At the HSE06@PBE level, a neutral Rb-on-Cs antisite in CsRbSnBr6 (F-43m) (36-atom cell) (remark: doubtful) shows a theoretical largest energy gap near the Fermi level of 2.294 eV.
At the HSEsol level, a Sb dopant on a Si site in monoclinic Lu1 O7 Sc1 Si2 (C2) (on 1 of 8 sublattice sites) (remark: doubtful) shows a theoretical largest energy gap near the Fermi level of 2.532 eV.
At the HSE06@PBE level, a F dopant on an O site (2-fold site) in α-Sr3P2O8 (R-3m) (3.12% F substitution) shows a theoretical largest energy gap near the Fermi level of 3.053 eV, a theoretical gap between the highest occupied and lowest unoccupied levels of 2.751 eV, a total spin moment per cell of 1 Bohr magnetons and a maximum atom-resolved spin moment of 0.277 Bohr magnetons.
According to GGA-PBE, a neutral Li-site vacancy in a sheet of lithium hydroxide (calculated in a cell of 24 atoms) has a theoretical largest energy gap near the Fermi level of 3.816 eV and a theoretical gap between the highest occupied and lowest unoccupied levels of 0.000 eV.
At the PW91 level, orthorhombic O8 Si3 Sn1 (Immm) shows a theoretical largest energy gap near the Fermi level of 3.314 eV and a theoretical gap between the highest occupied and lowest unoccupied levels of 3.314 eV.
According to GGA-PBE, a C dopant on a N site in zinc-blende gallium nitride (F-43m) (on 1 of 16 sublattice sites) has a theoretical largest energy gap near the Fermi level of 1.455 eV and a theoretical gap between the highest occupied and lowest unoccupied levels of 0.000 eV. When undoped GaN (zincblende, F-43m) is measured, the band gap is 3.24 eV (300 K, direct).
At the mBJ level, a Sb dopant on a Se site in rhombohedral Pb2 S1 Se1 (R-3m) (on 1 of 7 sublattice sites) shows a theoretical largest energy gap near the Fermi level of 0.976 eV and a theoretical gap between the highest occupied and lowest unoccupied levels of 0.000 eV. In experiments on undoped PbS0.5Se0.5 (alloy, Fm-3m), the band gap is 0.33 eV (300 K).
At the r²SCAN level, a neutral S vacancy (site 2 of 3) in a sheet of W4SeS7 (36-atom cell) shows a theoretical largest energy gap near the Fermi level of 1.343 eV and a theoretical gap between the highest occupied and lowest unoccupied levels of 1.343 eV.